Computed values

Compound; Space group; Method; Result; measured
SrNb2V2O11; Cm, #8; HSE; "computed least direct gap 3.70 eV; computed band gap with spin-orbit coupling 3.68 eV"; band gap 2.01 eV (powder, UV-vis diffuse reflectance)
Cs4PdP2S8; P-1, #2; HSE; "computed least direct gap 3.00 eV; computed band gap with spin-orbit coupling 2.87 eV"; -
Na4NiRhO6; C2, #5; HSE; computed least direct gap 1.56 eV; -
CaMg2Br6; C2/m, #12; HSE; "computed least direct gap 5.42 eV; computed band gap with spin-orbit coupling 5.29 eV; computed least direct gap with spin-orbit coupling 5.29 eV"; -
Fr2KH3; Immm, #71; HSE; "computed least direct gap 3.14 eV; computed band gap with spin-orbit coupling 3.05 eV; computed least direct gap with spin-orbit coupling 3.10 eV"; -
BaTe3O7; P21/c, #14; HSE; "computed least direct gap 4.45 eV; computed band gap with spin-orbit coupling 4.40 eV; computed least direct gap with spin-orbit coupling 4.43 eV"; -
NaUI4; C2/m, #12; HSE; computed least direct gap 1.88 eV; -
LaSe2F; Cm, #8; r²SCAN; computed least direct gap 0.57 eV; -